Formula; Space group; Theory; Remark; log-log slope of magnetic moment versus volume; Bulk modulus [GPa]; experiment
Mn2TaTi; P4/mmm, tetragonal; DFT-r2SCAN; -; 5.75; 204; -
Pt3CeB; P4mm, tetragonal; DFT-r2SCAN; -; 0.97; 177; bulk modulus 155 GPa (synchrotron powder XRD in a diamond anvil cell with He)
Ti4MoAu3; P4/mmm; DFT-r2SCAN; -; 1.37; 151; -
SnVNb2; Ama2, orthorhombic; DFT-r2SCAN; -; 3.39; 153; -
GaInIr2Fe2Ti2; P-4m2, tetragonal; DFT-r2SCAN; -; 1.06; 178; -
IrRhBiO6; P4_2nm, tetragonal; DFT-r2SCAN; -; 3.66; 175; -
ErFe2Si2; I4/mmm; DFT-r2SCAN; 4f moments left out; 0.74; 130; -
SnRuMn2; I-4m2, tetragonal; DFT-r2SCAN; -; 0.69; 134; -
Mn5S8; C2/m, monoclinic; DFT-r2SCAN; -; 0.38; 37.8; -
Ta2EuO6; P4/mmm, tetragonal; DFT-r2SCAN; -; 0.03; 219; -
MnCrV; P4mm, tetragonal; DFT-r2SCAN; -; 1.73; 97.1; -
Al4CoFe2; I4/mmm, tetragonal; DFT-r2SCAN; -; 2.21; 112; -